Computed values

Crystal	Symmetry	System	Functional	Remark	Result	expt.
HfNi3	Pm-3m, cubic	in the HfIr3 lattice	DFT (LDA)	doubtful: the average over energy may be far from the value at the Fermi level itself, and can even change the other way	N(E) within ~0.2 eV of E_F 0.750 states/eV per atom	-
ordered TiIn0.5Al0.5	I-4m2, tetragonal	-	MACE-MPA-0 (machine-learned potential)	-	formation energy -0.22 eV per atom	-
IF3	Cmc21, orthorhombic	-	optB88-vdW	-	calculated VBM–CBM gap 1.66 eV	-
ZnGa2O4 spinel	-	-0.5% strain applied along the [111] axis	DFT-PBEsol	-	minimum optical phonon frequency ω_min at the Γ point (imaginary modes negative) 126.7 cm^-1; mean high-frequency relative permittivity 4.242; long-wavelength index of refraction (isotropic average) 2.060; linear birefringence (e-ray index minus o-ray index) -0.005	unstrained ZnGa2O4 (Fd-3m): electronic permittivity 3.78 (single crystal, infrared ellipsometry); unstrained ZnGa2O4 (spinel, Fd-3m): refractive index 1.948 (single crystal, at 600 nm, ellipsometry)
BaPO3	Fm-3m, cubic	-	vdW-DF2	-	electron effective mass m* 0.30 mₑ	-
ordered Zn0.25Cd0.75Te	R3m, rhombohedral	-	DFT (r2SCAN)	-	V/N 33.6 Å3/atom	-
BaAuZnIn	R3m, rhombohedral	-	DFT (r2SCAN)	-	N(E) within ~0.2 eV of E_F 0.730 states/eV per atom; Fermi velocity averaged over the Fermi surface 3.933 10⁵ m/s; free-carrier plasma energy averaged over all directions 4.365 eV; basal-plane Drude plasma energy ħω_p 4.941 eV; bare c-axis plasma frequency ω_p,c 2.888 eV; direction-averaged ρλ 17.02 10⁻¹⁶ Ω m²	-
NaNbSe3	R-3, rhombohedral	-	DFT-PBEsol	-	formation energy -0.78 eV per atom	-
AlB4N5	I-4m2, tetragonal	-2% strain applied along the [110] axis	PET-MAD-S 1.6 (machine-learned potential)	-	κ_l,avg (300 K) 288.1 W/(m·K); κ_ph(300 K) perpendicular to the c axis 355.9 W/(m·K); average lattice thermal conductivity of the isotopically pure crystal at 300 K 342.5 W/(m·K)	-
SnP	R-3m	-	rev-vdW-DF2	-	V/N 26.9 Å3/atom	-
YSc6InN8	Cmmm, orthorhombic	-	DFT-PBEsol	-	electron effective mass m* 0.24 mₑ	-
ScAgCuIn	F-43m, cubic	-2% biaxial strain parallel to (001)	r2SCAN+SOC	-	calculated VBM–CBM gap 0.00 eV	-
CuNiO2	C2/m	+1% biaxial strain in the (001) plane, other dimensions held	DFT (LDA)	-	N(E) within ~0.2 eV of E_F 0.366 states/eV per atom; Fermi velocity averaged over the Fermi surface 2.315 10⁵ m/s; spin polarization around the Fermi energy 50.56 %; maximum spin magnetic moment on a single atom 1.019 Bohr magnetons	-
Fe3Ge	Pm-3m	-	SevenNet-l3i5 (machine-learned potential)	without LO-TO splitting	highest Γ-point phonon frequency 197 cm^-1	-
MgIn2SeS3	P1	+3.6% uniaxial strain along [100]	SevenNet-0 (machine-learned potential)	-	V/N 27.4 Å3/atom	-
MgCd2Hg2O5	P1, triclinic	-	r2SCAN+rVV10	-	V/N 15.6 Å3/atom	-
Ta2Nb2AsBi3	Pmm2, orthorhombic	-	HSEsol	-	calculated VBM–CBM gap 0.00 eV	-
HfRe	Pm-3m, cubic	-	vdW-DF3-opt2	-	bulk modulus 217 GPa	-
Fe3CoPd2	P4/mmm, tetragonal	-	DFT (r2SCAN)	-	N(E) within ~0.2 eV of E_F 0.525 states/eV per atom; spin polarization around the Fermi energy -55.59 %; Hill shear modulus 75.91 GPa; aggregate Young's modulus Y (VRH) 199.8 GPa; second-order elastic constant C11 298.3 GPa; second-order elastic constant C12 82.27 GPa	-
FrScS2	P63/mmc	-	hybrid DFT (HSE06)	-	formation energy -1.80 eV per atom	-
ZrSi	Fm-3m, cubic	-	HSEsol	-	calculated VBM–CBM gap 0.00 eV	ZrSi (B27, Pnma): band gap 0 eV (metallic, no gap)
Co3Ag2Ni3	P3m1	-	DFT-PBEsol	-	polycrystalline shear wave velocity 2.609 km s⁻¹; Debye temperature from elastic wave velocities 380.2 K	-
Ga3Al2N4P	Cm, monoclinic	+2% biaxial strain parallel to (010)	DFT-PBEsol	-	V/N 12.8 Å3/atom	-
ScHfSb	P4/nmm, tetragonal	-	HSEsol+SOC	-	N(E) within ~0.2 eV of E_F 0.620 states/eV per atom	-